Computed values

Formula	Symmetry	System	measured	Functional	Remark	Highest zone-center phonon frequency [cm-1]
KTlI₂	R3m	+4.5% uniaxial strain along [11-20]	-	SG4	without LO-TO splitting	102
B2 IrAl	Pm-3m	-2.25% uniaxial strain along [001]	-	PET-OMat-S (machine-learned potential)	without LO-TO splitting	285
InGa₃PSb₃	P3m1	-	-	r2SCAN meta-GGA	without LO-TO splitting	338
GaAlPSb	Pmm2	-	-	PET-MAD-S 1.6 (machine-learned potential)	without LO-TO splitting	394
TiZnAl	P6̄m2	on the lattice of TiZnGa	-	HSE06 hybrid DFT	without LO-TO splitting	373
Cu₂InGaSe₂Te₂	C2	-1.5% biaxial strain in the (001) plane	-	PET-OMAD-S (machine-learned potential)	without LO-TO splitting	220
scandium vanadate	I4₁/amd	on the lattice of DyVO4	unstrained ScVO4 (I41/amd): highest zone-centre phonon = 914.2 cm⁻¹ (powder, Raman)	MACE-MPA-0 (machine-learned potential)	without LO-TO splitting	817
Na₂CaSiSe₄	I4̄2m	-	-	r2SCAN meta-GGA	without LO-TO splitting	405
Co5Pd	P-3m1	at 5 GPa	-	CHGNet 0.3.0 (machine-learned potential)	without LO-TO splitting	229
Ba₂Ir₂RhAuB₄	C222	-	-	HSE06 hybrid DFT	without LO-TO splitting	660
TaVMoRu	F-43m	-	-	PET-OMat-S (machine-learned potential)	without LO-TO splitting	232
AlSnTe3	P-31m	+2% biaxial strain in the (0001) plane, other dimensions held	-	rVV10	without LO-TO splitting	235